Task: estimate the r2SCAN meta-GGA result for LiCl2 in P-1 (remark: doubtful).
Answer: cell volume per atom 24 A^3/atom

Task: estimate the sX-LDA result for Au2CdSiTe4 in I-42m.
Answer: cell volume per atom 30 A^3/atom

Q: What does HSE06 hybrid DFT give for tetragonal Ga5 In3 Sb8 in I-4m2, no. 119?
A: The cell volume per atom is 31 A^3/atom.

Q: What does DFT (PBEsol) give for tetragonal C4 Nb1 V4 in I4/m, no. 87?
A: The cell volume per atom is 10 A^3/atom.

Q: What does rMS-RPBEl give for tetragonal O2 P2 Te1 in I4/mmm, no. 139?
A: The cell volume per atom is 14 A^3/atom.

Task: estimate the HSE06 hybrid DFT result for orthorhombic Mg2 O4 Pt1 in Cmmm, no. 65.
Answer: cell volume per atom 11 A^3/atom

Task: estimate the r2SCAN meta-GGA result for Zr3RhCu2Al3 in P-62m.
Answer: cell volume per atom 17 A^3/atom

Task: estimate the DFT (PBEsol) result for trigonal Co1 Cu1 Ni1 in P3m1, no. 156.
Answer: cell volume per atom 11 A^3/atom

Q: What does DFT (PBEsol) give for orthorhombic Ge2 Sn3 in Imm2, no. 44?
A: The cell volume per atom is 30 A^3/atom.

Q: What does r2SCAN meta-GGA give for RhAl2In in I-4m2?
A: The cell volume per atom is 16 A^3/atom.

Q: What does PET-OMat-S (machine-learned potential) give for Ag3In in I4/mmm?
A: The cell volume per atom is 19 A^3/atom.
Measurements on Ag3In (Pm-3m) find a volume of 17.79 Å³/atom (diffraction).

Q: What does SOGGA11 give for zinc-blende BeSe in F-43m (at 5 GPa)?
A: The cell volume per atom is 16 A^3/atom.

Q: What does OFR2 give for tetragonal Fe2 Hf3 Ni1 in P4/mmm, no. 123?
A: The cell volume per atom is 15 A^3/atom.

Q: What does r2SCAN meta-GGA give for Sn3Si in P-4m2?
A: The cell volume per atom is 31 A^3/atom.

Task: estimate the r²SCAN+D3(BJ) result for HOF in P212121 (at 1 GPa).
Answer: cell volume per atom 9 A^3/atom

Task: estimate the MACE-MPA-0 (machine-learned potential) result for tetragonal Cu2 Ge1 Mg1 Te4 in I-42m, no. 121 ((001) plane strained biaxially by +1.5%).
Answer: cell volume per atom 30 A^3/atom